Simulation summary

formula  symmetry  case  functional  remark  result  experiment
niobium phosphide (NbP)  No. 109  -  PET-OMAD-S (machine-learned potential)  -  min. optical phonon freq. at Γ (imag. as negative) 170.0 cm-1  -
wurtzite GaAs  P63mc  -1.5% uniaxial strain along [11-20]  PET-MAD-S 1.6 (machine-learned potential)  -  average volume per atom 22.6 Å³ per atom  unstrained GaAs (F-43m): volume = 22.59 Å³/atom (diffraction)
AsP2  No. 12  -  DFT-LDA  -  mean density of states in a window of roughly ±0.4 eV centred on EF 0.356 states/eV per atom  -
indium aluminum nitride (In2AlN3)  No. 36  +0.75% biaxial strain in the (100) plane  HSE06@PBE  -  calculated direct band gap 1.639 eV  -
lead mercury niobium phosphide (Pb3HgNbP4)  No. 215  at 8 GPa  r²SCAN  -  average volume per atom 25.6 Å³ per atom  -
yttrium indium nitride (Y2InN3)  No. 139  -  DFT-LDA  -  E_f -1.44 eV per atom  -
Ru-Ni-Al compound RuNiAl2  No. 123  -0.8% uniaxial strain along [001]  GGA-PBE  -  average volume per atom 12.9 Å³ per atom  -
ordered In0.6Ga0.4P  No. 119  -  GGA-PBE  -  electron band mass 0.06 m0  -
HgMoNSb  No. 156  -  MACE-MPA-0 (machine-learned potential)  -  E_f 0.49 eV per atom  -
hafnium zirconium tin sulfide (HfZrSnS6)  No. 156  +1.5% biaxial strain in the (0001) plane  PBE+D3(BJ)  -  average volume per atom 22.4 Å³ per atom  -
proustite Ag3AsS3  -  -3.6% biaxial strain in the (0001) plane, other dimensions held  r²SCAN  -  hole effective mass mh* harmonically averaged over directions 0.467 m0; total energy per atom referenced to zero strain 16.03 meV per atom; average in-plane normal stress (+ tensile, − compressive) -3.438 GPa  -
Ca5Ni14B10  Fmmm  -  GGA-PBE  -  net magnetization 0.00 μ_B/atom  -
cerium cadmium copper oxide (CeCdCuO4)  No. 107  -  SevenNet-0 (machine-learned potential)  without LO-TO splitting  top zone-centre optical mode 464 cm-1  -
ordered PbHf0.5Ti0.5O3  No. 123  at 4.5 GPa  GGA-PBEsol  -  average volume per atom 12.7 Å³ per atom  -
WTiS2Te2  No. 187  -  PBE+D3(BJ)  -  theoretical density 7.349 g/cm^3; average nearest-neighbor distance 2.583 Å; a-axis lattice constant 3.404 Å; c 12.41 Å; mean bond length between the Ti site and its 6 nearest neighbours 2.455 Å  -
calcium ruthenium manganese oxide (Ca2RuMnO6)  No. 14  -  r²SCAN  -  largest atomic spin magnetic moment 3.540 Bohr magnetons  -